First-principles data

Calculations on CdZnNCl [#160] with MACE-MPA-0 (machine-learned potential) yield a volume of 19.5 Å³/atom.
Calculations on MnCo2 [#164] with WC yield a volume of 10.1 Å³/atom.
Calculations on pyrite-type SiP2 [Pa-3] with PET-MAD-S 1.6 (machine-learned potential) yield a volume of 15.7 Å³/atom. When it is measured, the volume is 15.36 Å³/atom (diffraction).
Calculations on ordered W0.5Mo0.5O3 [#38] with optB88-vdW yield a volume of 12.8 Å³/atom.
Calculations on Co2Al [#164] with PET-OMat-S (machine-learned potential) yield a volume of 11.5 Å³/atom.
Calculations on TiGe2O6 [#5] with GGA-PBEsol yield a volume of 14.3 Å³/atom.
With GGA-PBE, we obtain for CoAgSi2 [#26] a volume of 14.4 Å³/atom.
With PET-OMAD-S (machine-learned potential), we obtain for GaAl2PAs2 [#44] a volume of 22.0 Å³/atom.
Calculations on SnGeSi2O8 [#5] with MACE-MPA-0 (machine-learned potential) yield a volume of 16.8 Å³/atom.
Calculations on Ti2PdNiSi2 [Pmc21] with MACE-MPA-0 (machine-learned potential) yield a volume of 14.1 Å³/atom.
With Stillinger-Weber (force field), we obtain for ordered Hg0.8Zn0.2S [#160] a volume of 23.9 Å³/atom.
With WC, we obtain for MgSiN2 [#156] a volume of 11.0 Å³/atom.